| Formula | Symmetry | Case | measured | Method | Remark | Result |
|---|---|---|---|---|---|---|
| VP2 | C2/m, no. 12 | on the lattice of NbP2 | - | GGA-PBEsol | - | theoretical band gap 0.00 eV |
| WS2 | - | sheet, +0.75% biaxial strain in its plane | - | GGA-PBE | - | energy relative to the unstrained cell 1.847 meV/atom; mean in-plane stress, positive in tension 1.325 N/m |
| InBNAs | Cm | - | - | PBE+D3(BJ) | - | density 5.217 g/cm³; mean distance to the nearest neighbour 1.735 Å; lattice constant a 4.287 Å; lattice constant b 6.104 Å; lattice constant c 5.545 Å; β of the conventional cell 109.7 ° |
| Ruddlesden-Popper Sr2MnO4 | - | - | - | HSE | not the ground state | magnetic moment 0.43 μB per atom |
| CdHgSTe | Pmm2 | - | - | GGA-PBE | - | lowest optical phonon at the zone centre (negative if imaginary) 22.76 cm⁻¹ |
| Ni2AgAl | Fm-3m | - | - | PET-OMat-S (machine-learned potential) | - | volume 13.1 Å³ per atom |
| cubic GaN | - | +1.5% uniaxial strain along [111] | unstrained GaN (zincblende, F-43m): static permittivity = 9.3 | GGA-PBE | - | static dielectric constant 11.3 |
| CPb3 | P-4m2 | +3% biaxial strain in the (001) plane | - | PET-MAD-S 1.6 (machine-learned potential) | - | energy relative to the unstrained cell 8.526 meV/atom; mean in-plane stress, positive in tension 1.499 GPa |
| fluorite-type Al2Cu | Fm-3m, no. 225 | - | Al2Cu (I4/mcm): volume = 14.96 Å³/atom (diffraction) | PET-OMat-S (machine-learned potential) | - | volume 16.0 Å³ per atom |
| TiP | P63/mmc, no. 194 | - | - | RPBE | - | volume 15.9 Å³ per atom |
| CoAg2Al5 | P-3m1, no. 164 | +1.6% uniaxial strain along [0001] | - | PET-OMat-S (machine-learned potential) | - | volume 15.7 Å³ per atom |
| ordered K0.5Li0.5NbO3 | R32, no. 155 | at 3 GPa | - | GGA-PBEsol | - | volume 11.6 Å³ per atom |
| Fe2CoPd | P4/mmm, no. 123 | -3.6% uniaxial strain along [001] | - | GGA-PBEsol | - | magnetic moment 1.91 μB per atom |
| HfTiZr2O8 | P-42m | - | - | r²SCAN | - | theoretical smallest direct gap 3.946 eV |
| Ca2TiVO6 | P4/mmm, no. 123 | - | - | LDA+U | - | magnetic moment 0.10 μB per atom |
| NiSi2 | Fm-3m, no. 225 | +2.4% biaxial strain in the (001) plane, other dimensions held | - | GGA-PBEsol | - | theoretical band gap 0.00 eV |
| CrSBr | Pmmn | spins alternating (010) planes | CrSBr (orthorhombic FeOCl-type, Pmmn): ordered moment = 3.09 μB (for Cr, 1.8 K, neutron powder diffraction) | optB88-vdW | - | largest spin moment on one atom 2.938 μB; energy relative to the ferromagnetic start 53.25 meV per Cr atom |
| KSn2Cl5 | I4/mcm, no. 140 | at 1 GPa | - | r²SCAN | - | volume 26.7 Å³ per atom |
| WMo2VS8 | P3m1, no. 156 | +2% uniaxial strain along [11-20] | - | PBE+D3(BJ) | - | mean transverse strain -0.368 % |
| GdRu6GaGe5 | P6mm, no. 183 | - | - | PBE+U | - | theoretical gap between filled and empty bands at the mesh's k-points, which can be wider than the band gap (0 if under 0.1 eV) 0.00 eV |
| ordered ZnSe0.5Te0.5 | P3m1, no. 156 | - | - | Stillinger-Weber (force field) | - | bulk modulus 78 GPa |
| LiPb | P-6m2, no. 187 | - | - | GGA-PBEsol | - | theoretical band gap 0.00 eV |
| SrCaTiFeO6 | F-43m, no. 216 | - | - | PET-OMat-S (machine-learned potential) | - | volume 11.9 Å³ per atom |
| FeIrNi2 | Pmm2, no. 25 | at 3 GPa | - | GGA-PBE | - | longest distance from Ir to its first shell of neighbours 2.656 Å; change in volume -1.310 % |
| HgSO4 | Pmn21, no. 31 | - | - | GGA-PBEsol | - | bulk modulus 64 GPa |
| LuScTa2O8 | P2 | - | - | SCAN | doubtful: it includes the strain energy of another functional's geometry | formation energy -3.56 eV per atom |
| Hf3ZrSe3STe4 | Cm | +1.6% uniaxial strain along [010], other dimensions held | - | PBE+D3(BJ) | - | density of states within about 0.4 eV of the Fermi level 0.210 states/eV per atom; energy relative to the unstrained cell 1.557 meV/atom; uniaxial stress, positive in tension 1.319 GPa |
| Pb2AlNbO6 | P4/mmm, no. 123 | +1% biaxial strain in the (001) plane | - | GGA-PBE | - | volume 12.7 Å³ per atom |
| ScTaCl8 | P2, no. 3 | +1% biaxial strain in the (001) plane | - | PET-OMat-S+D3(BJ) (machine-learned potential) | - | energy relative to the unstrained cell 0.567 meV/atom; mean in-plane stress, positive in tension 0.334 GPa |
| beta-H2CdO2 | - | -0.5% uniaxial strain along [0001] | unstrained H2CdO2 (P-3m1): highest zone-centre phonon = 3607 cm⁻¹ (powder, infrared absorption) | PBE+D3(BJ) | without LO-TO splitting | highest zone-center phonon 3683 cm⁻¹ |
| InAl5N6 | P3m1 | at 20 GPa | - | GGA-PBEsol | - | volume 10.3 Å³ per atom |
| MgO | - | - | volume = 9.34 Å³/atom (diffraction) | GGA-PBE | - | volume 9.8 Å³ per atom |